First-principles data

Crystal	Case	experiment	Method	Remark	Calculated band gap E_g [eV]
demicheleite-(I) (BiSI)	cell and ions relaxed in r2SCAN+rVV10	band gap = 1.63 eV (band-edge photoluminescence peak at room temperature)	PBE0	it relaxed far from the starting structure	3.11
sinoite (Si2ON2)	-	-	AM05	-	5.09